First-principles data

Compound	Symmetry	System	experiment	Functional	Remark	Result
GeBiSbTe4	R3m, #160	-	-	rev-vdW-DF2	-	a 4.322 Å; length of lattice vector c 41.34 Å; ρ_calc 6.807 g/cm3; mean nearest-neighbour distance 3.023 Å; average spacing between adjacent layers 13.78 Å
Cu3Au-type Sc3In(111)	-	10.3 Å film	-	PBE	-	electronic DOS in a window of about ±0.2 eV centered on the Fermi energy 1.786 states/eV per atom
Sc3AlN4	Cmmm, #65	-	-	PBE	-	theoretical energy gap between occupied and unoccupied states 0.168 eV
hafnium germanate(100)	Cmmm, #65	9.8 Å film	-	PBE	-	specific surface energy 0.93 J/m^2
Sr2ZrTiO6	I4/m, #87	nitrogen atom occupying an oxygen lattice site (N_O) (6-fold site), 16.7% N	-	mBJ	-	total spin moment m_s of the cell 1 μ_B; largest on-site spin moment 0.705 μ_B
tetragonal hafnium oxide(100)	-	5.3 Å film	HfO2 (phase not stated): electron affinity = 2.5 eV	vdW-DF-cx	-	EA 1.95 eV
La3BiSc2Al2O12	P-4	-	-	PBEsol	doubtful: the cell and its end members may not have kept one structure	E_mix (ref. La2ScAlO6 and Bi2ScAlO6, both I4/m) -0.416 meV per atom
Sc4SeTe5	Cm, #8	two-dimensional crystal, 1 layer	-	vdW-DF	-	ionisation energy 5.34 eV
MgNiO2	C2/m, #12	neutral vacant oxygen site (Va_O) (next to 2 Mg and 4 Ni), 24-atom cell	-	vdW-DF2	-	total spin moment m_s of the cell 10 μ_B; largest on-site spin moment 1.549 μ_B
B20 cobalt monosilicide	P213, #198	neutral nitrogen at an interstitial site (N_i), 32-atom cell, Si-rich	-	PBE	doubtful: it includes the strain energy of another functional's geometry	defect formation energy 3.74 eV
Rb2FCl	P4/mbm	-	-	PBE	-	effective mass of electrons 0.45 m₀
alpha-germanium selenide	-	two-dimensional crystal, 2 layers	GeSe (Pnma): electron affinity = 4.27 eV (ionisation energy less the band gap)	LDA	-	EA 3.80 eV